First-principles data

crystal & space group & system & functional & result & measured \\
\hline
ZnTe & - & - & AM05 & average volume per atom 28 Å³/atom & volume = 28.22 Å³/atom (diffraction) \\
Ga2Sc2YN5 & I4/mmm & on the lattice of YSc2In2N5 & DFT (LDA) & electronic density of states near the Fermi level (within about 0.2 eV) 0.067 states/eV per atom & - \\